DFT results

## rutile-type zinc difluoride
vdW-DF-cx results
compression modulus: 106 GPa
lab value: bulk modulus 105.2 GPa (adiabatic)

## Sr2CuO2Cl2 [I4/mmm]
r2SCANh results
calculated minimum direct energy gap: 2.78 eV

## C16 NiZr₂
optB86b-vdW results
compression modulus: 127 GPa
lab value: bulk modulus 119 GPa (CuAl2 (C16) type, extrapolated to 0 K)

## hcp Co [P63/mmc]
BLYP results
local spin moment on Co: 1.70 μ_B
lab value: ordered moment 1.71 μB (powder, for Co)

## ThCr2Si2-type Pd₂BaAs₂
BEEF-vdW results
lattice parameter a: 4.583 Å
c: 10.527 Å
lab value: a = 4.486, c = 10.315 Å (high-temperature form, ThCr2Si2 type)

## potassium thioantimonate [No. 36]
HSEsol results
remark: without LO-TO splitting
ω_max(Γ): 394 cm⁻¹
lab value: highest zone-centre phonon 390 cm⁻¹ (powder, Raman)

## Cs [Im-3m]
r2SCAN+D4 results
shear modulus of a randomly oriented polycrystal: 0.686 GPa
polycrystalline Young's modulus E: 1.83 GPa
Poisson coefficient ν in the isotropic approximation: 0.336
elastic stiffness coefficient c11: 2.2 GPa
elastic stiffness coefficient c12: 1.7 GPa
elastic stiffness coefficient c13: 1.7 GPa
lab value: shear modulus 0.64 GPa, Young's modulus 1.75 GPa (bcc), Poisson's ratio 0.3 (bcc), C11 2.47 GPa (bcc), C12 2.06 GPa (cubic, single crystal, 78 K)

## dimorphite (tetraarsenic trisulfide)
r2SCAN+D3 results
shear modulus of a randomly oriented polycrystal: 5.98 GPa
polycrystalline Young's modulus E: 15.2 GPa
Poisson coefficient ν in the isotropic approximation: 0.267
elastic stiffness coefficient c11: 18.9 GPa
elastic stiffness coefficient c12: 7.8 GPa
elastic stiffness coefficient c13: 7.1 GPa